DFT results

PBE gives otavite (CdCO3) (R-3c) a directional harmonic mean hole mass ⟨1/mh*⟩⁻¹ of 1.681 mₑ.
PBEsol gives ScNbRu2 (Fm-3m) a density of states N(E) averaged over approximately EF ± 0.4 eV of 0.286 states/eV per atom.
PBE predicts that orthorhombic PdGe has an atomic volume of 16.6 Å3/atom. As measured, it has a volume of 15.75 Å³/atom (diffraction).
LDA gives PdRuNi2Ge2Si2 (No. 6) (1 + 1 superlattice) (remark: doubtful: it includes the strain energy of another functional's geometry) a heat of formation of -0.48 eV per atom.
SevenNet-l3i5+D3(BJ) (machine-learned potential) predicts that In2AlGaO6 (No. 164) (2 + 2 superlattice) has an atomic volume of 11.4 Å3/atom.
PET-OMat-S (machine-learned potential) predicts that Na6BiP (No. 187) (3 + 3 superlattice) has a heat of formation of -0.34 eV per atom.
LDA predicts that a sheet of InGaSTe (two layers, turned 180°, S over Te) (remark: doubtful) has a CBM depth below vacuum of 4.11 eV.
PBE predicts that La4SbBi3 (No. 221) has an atomic volume of 36.4 Å3/atom.